First-principles data

rhombohedral Zn3In2O6 [R3m, no. 160] by evGW0 from r2SCAN -> lowest direct quasiparticle bandgap at the evGW₀ level 2.81 eV; vs measured: Zn3In2O6 (lamellar, wurtzite-type ZnO slabs interspersed with InO3 lamella, R-3m): band gap = 2.6 eV
tetragonal scheelite BiVO4 [I41/a] by evGW0 from PBE -> lowest direct quasiparticle bandgap at the evGW₀ level 3.90 eV
tetragonal AlVO4 [I-4, no. 82] by evGW0 from r2SCAN -> lowest direct quasiparticle bandgap at the evGW₀ level 7.38 eV
orthorhombic ZnSiN2 by evGW0 from r2SCAN -> lowest direct quasiparticle bandgap at the evGW₀ level 5.80 eV
cubic Ba2IrNbO6 [Fm-3m, no. 225] by evGW0 from PBE -> lowest direct quasiparticle bandgap at the evGW₀ level 2.91 eV
β-SnS by evGW0 from PBE -> lowest direct quasiparticle bandgap at the evGW₀ level 1.13 eV; vs measured: SnS (orthorhombic, Pnma): smallest direct gap = 1.3 eV (bulk)
rhombohedral perovskite CsGeI3 by evGW0 from PBE -> lowest direct quasiparticle bandgap at the evGW₀ level 1.38 eV; vs measured: band gap = 1.63 eV
spinel CdGa2O4 by evGW0 from PBE -> lowest direct quasiparticle bandgap at the evGW₀ level 3.93 eV; vs measured: band gap = 3.5 eV (powder, diffuse reflectance)
tetragonal ZrOS [P4/nmm] by evGW0 from r2SCAN -> lowest direct quasiparticle bandgap at the evGW₀ level 1.92 eV